First-principles data

MgCdZn2S4 in R3m, No. 160 (-1.2% uniaxial strain along [11-20]) was studied in r2SCAN meta-GGA, where its lattice constant c equals 38.96 Å, its density equals 3.794 g/cm³, its mean distance to the nearest neighbour equals 2.372 Å, its shortest distance from Cd to its first shell of neighbours equals 2.489 Å, its longest distance from Cd to its first shell of neighbours equals 2.534 Å and its mean transverse strain equals 0.376 %.

Within Stillinger-Weber (force field), Cd2Zn3S2Te3 in R3m, No. 160 (at 0.5 GPa) (remark: without LO-TO splitting) is found to have a top optical phonon of 419 cm-1.

Within HSE06 hybrid DFT, Rb3BAs2 in C2/c, No. 15 (at 1.5 GPa) is found to have a calculated smallest direct gap of 2.416 eV.

Li2BaTiO4 in I-42m, No. 121 was studied in DFT (PBEsol), where its elastic constant C13 equals 49.82 GPa, its elastic constant C33 equals 120.0 GPa, its elastic constant C44 equals 24.38 GPa, its Poisson's ratio (Hill average) equals 0.321, its longitudinal speed of sound in a polycrystal equals 5.442 km/s and its transverse speed of sound in a polycrystal equals 2.793 km/s.

NiAgAl4 in P4/mmm, No. 123 was studied in DFT-LDA, where its volume equals 16.0 Å³/atom.

Within HSE06 hybrid DFT, Ca2LaTaO6 in R-3, No. 148 (+0.8% biaxial strain in the (0001) plane) is found to have a calculated band gap of 4.98 eV.

Within DFT (PBEsol), DyTi2Co2 in I4/mmm, No. 139 (-0.75% uniaxial strain along [100]) is found to have a mean transverse strain of 0.252 %.

Within DFT (PBEsol), TaIr3Al2 in P4/mmm is found to have a volume of 14.1 Å³/atom.

Within PET-MAD-S 1.6 (machine-learned potential), Al3NP2 in P-4m2 (+3% uniaxial strain along [001]) is found to have an energy relative to the unstrained cell of 5.030 meV/atom and a uniaxial stress, positive in tension of 3.394 GPa.

Within DFT (PBEsol), CaLaZnCu in P3m1, No. 156 is found to have a density of states within about 0.2 eV of the Fermi level of 0.865 states/eV per atom, a shear modulus (Hill average) of 22.26 GPa, a Young's modulus (Hill average) of 57.98 GPa, an elastic constant C11 of 78.98 GPa, an elastic constant C12 of 34.48 GPa and an elastic constant C13 of 23.12 GPa.

BP in P-6m2 was studied in r2SCAN meta-GGA, where its density equals 3.341 g/cm³, its mean distance to the nearest neighbour equals 2.183 Å, its lattice constant a equals 3.031 Å, its lattice constant c equals 2.610 Å and its shortest distance from B to another atom equals 2.183 Å. When BP (F-43m) is measured, the density is 2.9 g/cm³.

Within r²SCAN+SOC, SiS2 in I4/mcm, No. 140 is found to have an energy of formation of 0.30 eV/atom. Measurements on SiS2 (Ibam) find a formation enthalpy of -250.6 kJ/mol (298 K).

Within DFT-LDA, MgY2F8 in C2/m (-1.5% uniaxial strain along [010]) is found to have an energy relative to the unstrained cell of 1.791 meV/atom and a uniaxial stress, positive in tension of -3.079 GPa.

Tl3ClBr2 in Immm, No. 71 was studied in DFT (PBEsol), where its energy of formation equals -0.91 eV/atom.

Within r2SCAN meta-GGA, CsRbK2MgAs2 in R3m, No. 160 is found to have a mean electron mass of 0.25 m_e.

CaLi2As2 in P-3m1, No. 164 was studied in AM05, where its density of states within about 0.2 eV of the Fermi level equals 0.602 states/eV per atom.

CsInS2 in R-3m, No. 166 was studied in TASK, where its mean electron mass equals 0.45 m_e.

Within HSE06 hybrid DFT, HgCd4Se2Te3 in R3m (on the lattice of HgZn4Se2Te3) is found to have a calculated smallest direct gap of 1.017 eV.

Li5PS in P4/mmm, No. 123 (+0.8% uniaxial strain along [001]) was studied in r2SCAN meta-GGA, where its lowest optical phonon at the zone centre (negative if imaginary) equals 163.5 cm⁻¹, its mean electronic relative permittivity equals 5.188, its long-wavelength refractive index (mean over directions) equals 2.278 and its birefringence (extraordinary less ordinary index) equals -0.014.

GaAl4P2As3 in I-4m2, No. 119 (+1.5% uniaxial strain along [110], other dimensions held) was studied in DFT (PBEsol), where its energy relative to the unstrained cell equals 1.763 meV/atom and its uniaxial stress, positive in tension equals 1.721 GPa.

Within DFT (PBEsol), AgTlTe in Pnma, No. 62 is found to have a volume of 26.8 Å³/atom. In experiments on it, the volume is 27.63 Å³/atom (diffraction).

Within EAM (force field), Ti3Co6NiPt2 in C2/m, No. 12 (remark: doubtful: it relaxed to a cell whose proportions differ from the given one's by over 8%) is found to have a bulk modulus of 174 GPa.

V2GaN in P63/mmc, No. 194 was studied in PET-OMAD-S (machine-learned potential), where its volume equals 11.3 Å³/atom.

Within DFT (PBEsol), In2Sn in C2/m, No. 12 is found to have a lattice constant a of 10.35 Å, a lattice constant b of 4.614 Å, a lattice constant c of 6.765 Å, a density of 7.434 g/cm³, a mean distance to the nearest neighbour of 3.256 Å and a β of the conventional cell of 105.6 °.